According to LAK, SiGa (space group I-4m2) has a volume of 17 Å^3/atom. According to LDA, Mg2Pb (space group Fm-3m, cubic) has a volume of 26 Å^3/atom. Experiment gives it a volume of 26.38 Å³/atom (293 K, diffraction). At the r2SCAN level, WC-type MoN (space group P-6m2) (-1% uniaxial strain along [1-100]) shows a volume of 10 Å^3/atom. Experimentally, unstrained MoN (P63mc) has a volume of 10.01 Å³/atom (diffraction). At the PET-MAD-S 1.6 (machine-learned potential) level, AlGaN2 (space group R-3m) shows a volume of 9 Å^3/atom. According to PET-OMAD-S (machine-learned potential), H2TiZr (space group Pmmm, orthorhombic) has a volume of 11 Å^3/atom. According to PBEsol, AgRb5Te3 (space group P-62m, hexagonal) has a volume of 47 Å^3/atom. According to LDA, GeO6Si2 (space group C222, orthorhombic) (-1.5% [001] uniaxial strain) has a volume of 15 Å^3/atom. At the MACE-MPA-0 (machine-learned potential) level, cubic O3SnSr (space group Pm-3m, cubic) shows a volume of 14 Å^3/atom. When O3SnSr (Pnma) is measured, the volume is 13.13 Å³/atom (diffraction). At the MACE-MPA-0 (machine-learned potential) level, CaMnSO2 (space group P4/mmm) (at 6 GPa) shows a volume of 14 Å^3/atom. At the PBEsol level, Ba3In2O6 (space group I4/mmm, tetragonal) (-0.8% (100) biaxial strain) shows a volume of 17 Å^3/atom. Experiment gives unstrained Ba3In2O6 (I4/mmm) a volume of 17.29 Å³/atom (diffraction). According to PBE, Si4Ge3C (space group P-43m) (-0.5% uniaxial strain along [111]) has a volume of 19 Å^3/atom. At the PBEsol level, HfTiO4 (space group I-4m2) (at 12 GPa) shows a volume of 12 Å^3/atom.